Computed values

When AlN₆Sc₃Y₂ [P3m1, No. 156] is calculated with PBE, the atomic volume is 14.5 Å³ per atom. When BBr₃Ca₃N₂ [R32, No. 155] (+1% (0001) biaxial strain) is calculated with PET-MAD-S 1.6 (machine-learned potential), the atomic volume is 25.2 Å³ per atom. We ran PBE on SnSiGe2 [P-4m2] (-2% uniaxial strain along [100]) and found that its atomic volume is 25.6 Å³ per atom. We ran rigid-ion Morse (force field) on columbite O₂Ti and found that its atomic volume is 10.4 Å³ per atom. Measurements on O2Ti (P42/mnm) find a volume of 10.41 Å³/atom (diffraction). When FeMnPt [I4mm, No. 107] is calculated with PBE, the atomic volume is 13.5 Å³ per atom. When h-BN [P6₃/mmc, No. 194] (-1% uniaxial strain parallel to [112̄0]) is calculated with rev-vdW-DF2, the atomic volume is 8.9 Å³ per atom. Measurements on unstrained BN (P63/mmc) find a volume of 9.04 Å³/atom (diffraction). We ran MACE-MPA-0 (machine-learned potential) on CoF₆Ti [P4/mmm, No. 123] (P4/mmm ordered phase, 67% dissimilar pairs) and found that its atomic volume is 15.5 Å³ per atom. When N₃Nb₂Zr [Immm, No. 71] (-1% (001) biaxial strain) is calculated with r2SCAN, the atomic volume is 11.1 Å³ per atom.